Calculated properties

Ni$_{3}$NbCa$_{2}$Sb$_{3}$ (Imm2)
functional: PBE
total magnetic moment per atom: 0.00 μB/atom

Cr$_{2}$Mn$_{2}$NiO$_{8}$ (P1)
functional: r2SCAN
volume: 9.5 Å^3/atom

CsLaTe2Cl (P-3m1)
functional: r2SCAN+rVV10
volume: 42.5 Å^3/atom

NaMn2AlO6 (C2/m)
functional: r2SCAN+rVV10, from the elastic constants
v$_{L}$ (polycrystal): 6.30 km s⁻¹
polycrystalline transverse sound velocity: 3.66 km s⁻¹
Debye temperature (T$_{D}$) derived from the elastic tensor: 449 K

Sr2Ag2C12Se3 (P1)
functional: r2SCAN+rVV10
total magnetic moment per atom: 0.00 μB/atom

Zn$_{4}$CsSb$_{3}$ (P4/mmm)
functional: r2SCAN+rVV10
B$_{0}$: 32 GPa

Rh$_{2}$Eu$_{3}$LaSi$_{6}$ (P6/mmm)
functional: r2SCAN
theoretical density: 6.31 g cm⁻³
energy above the convex hull of competing phases: 36 meV per atom
E$_{coh}$ per atom: 4.93 eV atom⁻¹
N(E$_{F}$): 0.85 per eV per atom

ZnTiN2 (Pmc21)
functional: r2SCAN
calculated band gap: 2.55 eV

YAP (yttrium orthoaluminate)
functional: diffusion Monte Carlo on cohesion (with LDA's fixed nodes)
E$_{coh}$ (DMC): 6.95 eV atom⁻¹

Co$_{4}$NbZr (F$\bar{4}$3m)
functional: PBEsol
volume: 12.7 Å^3/atom

Mo$_{4}$Au$_{3}$F$_{32}$ (P$\bar{1}$)
functional: r2SCAN+U
ΔE$_{f}$: -2.12 eV atom⁻¹

double perovskite RuLa$_{2}$LiO$_{6}$
functional: HSE06
largest atomic magnetic moment: 1.62 Bohr magnetons
saturation magnetisation μ_0M_s: 0.00 T
experiment: ordered moment = 2.2 μB (powder, for Ru, neutron diffraction)

ScV6Ge4Sb2 (P6/mmm)
functional: r2SCAN
volume: 16.1 Å^3/atom

KFePO4 (I-4)
functional: HSE06
calculated band gap: 4.01 eV

LiLuO2 (Pnma)
functional: HSE06
volume: 11.7 Å^3/atom

AuNaF$_{2}$ (R$\bar{3}$m)
functional: DD-r2SCANH with spin-orbit coupling
lowest direct band-to-band transition energy minus band gap in DD-r2SCANH: 1.14 eV

ZnBaSb$_{2}$ (Imm2)
functional: r2SCAN
total magnetic moment per atom: 0.00 μB/atom

UPtSn (F-43m)
functional: HSE06
calculated band gap: 0.97 eV

ZrMgN$_{2}$ (R$\bar{3}$m)
functional: r2SCAN
total magnetic moment per atom: 0.00 μB/atom

GdAgSn (P63mc)
functional: r2SCAN
largest atomic magnetic moment: 7.15 Bohr magnetons
saturation magnetisation μ_0M_s: 0.00 T
magnitude of the spin polarisation of the Fermi-level density of states: 0.0 %
energy advantage of parallel spin alignment over the best alternative arrangement: -15 meV per magnetic atom
experiment: ordered moment = 7.2 μB (polycrystal, for Gd, 4 K, neutron powder diffraction)

MnFe4F15 (C2)
functional: r2SCAN+U
theoretical density: 3.71 g cm⁻³
energy above the convex hull of competing phases: 10 meV per atom

Fe$_{2}$O$_{5}$As (C2/c)
functional: r2SCAN+U
theoretical density: 4.59 g cm⁻³

GaP$_{3}$O$_{9}$ (gallium metaphosphate) (P$\bar{6}$c2)
functional: r2SCAN
ΔE$_{f}$: -2.27 eV atom⁻¹

Tl$_{2}$Cs$_{3}$Cl$_{5}$ (P4/mmm)
functional: HSE06
calculated band gap: 3.82 eV